Calculated properties

Task: estimate the DD-PBE0 result for FrScS2 (space group P63/mmc) (on the lattice of FrScSe2).
Answer: calculated electronic band gap 2.99 eV

Q: What does r²SCAN give for tetragonal Y₂NiZn (space group No. 123)?
A: The ρλ product along [001] is 16.57 10⁻¹⁶ Ω m².

Task: estimate the SOGGA result for Mg3Ru (space group P63/mmc).
Answer: cell volume per atom 17.2 Å3/atom

Q: What does MVS give for monoclinic KSbS₂ (space group No. 15) (+1.5% strain along the [010] axis, no transverse cell relaxation)?
A: The calculated direct band gap is 2.253 eV.
Measurements on unstrained KSbS2 (C2/c) find a band gap of 1.67 eV (polycrystal, 300 K, database entry flagged as not calculated).